Calculated properties

ZrGa2Ge (space group I4/mmm); r²SCAN+rVV10; density of states within about 0.2 eV of the Fermi energy 0.506 states/eV per atom; mean magnitude of the group velocity on the Fermi surface 5.362 10⁵ m/s
A15 V3Si (space group Pm-3n), -3% uniaxial strain along [110]; LDA; density of states within about 0.2 eV of the Fermi energy 1.268 states/eV per atom; strain energy Es 2.670 meV atom⁻¹; uniaxial stress σ (positive in tension) -4.902 GPa
cubic calcium ferrate(IV); v2-sregTM; density of states within about 0.2 eV of the Fermi energy 0.215 states/eV per atom; spin polarisation in the vicinity of the Fermi level -32.73 %; maximum site-projected spin moment 2.871 μ_B; vs measured: CaFeO3 (Pnma): ordered moment = 3.5 μB (for Fe, the larger of two Fe moments, in a spiral model, at 15 K, by neutron diffraction, on a powder)
Pt2AuAl (space group P4/mmm), with the lattice vectors of Pt2CuAl; optPBE-vdW; density of states within about 0.2 eV of the Fermi energy 0.193 states/eV per atom
Hg4S2SeTe (space group C2/m); r2SCAN; density of states within about 0.2 eV of the Fermi energy 0.415 states/eV per atom
Ga2InNSb2 (space group Imm2); LDA; density of states within about 0.2 eV of the Fermi energy 0.087 states/eV per atom
PtAg (space group Pm-3m); r²SCAN+SOC; density of states within about 0.2 eV of the Fermi energy 0.956 states/eV per atom
CrB-type niobium monoboride, (001) plane strained biaxially by +1.6%, remaining dimensions unchanged; PBEsol; density of states within about 0.2 eV of the Fermi energy 0.250 states/eV per atom; mean magnitude of the group velocity on the Fermi surface 5.799 10⁵ m/s; strain energy Es 11.57 meV atom⁻¹; mean in-plane stress σ∥ (positive = tensile) 9.912 GPa
ScTaAl4 (space group F-43m); r2SCAN; density of states within about 0.2 eV of the Fermi energy 0.238 states/eV per atom
IrNiCu (space group I4mm); HSE06; density of states within about 0.2 eV of the Fermi energy 0.706 states/eV per atom; mean magnitude of the group velocity on the Fermi surface 3.883 10⁵ m/s
La2GaSn (space group Amm2), with the lattice vectors of Sr2GaSn; PBEsol; density of states within about 0.2 eV of the Fermi energy 1.083 states/eV per atom; mean magnitude of the group velocity on the Fermi surface 2.243 10⁵ m/s; intraband plasma frequency ωp (isotropic average) 2.554 eV; orientationally averaged ρλ figure of merit 20.72 10⁻¹⁶ Ω m²
AuBiOTe (space group Cmme); LDA; density of states within about 0.2 eV of the Fermi energy 0.033 states/eV per atom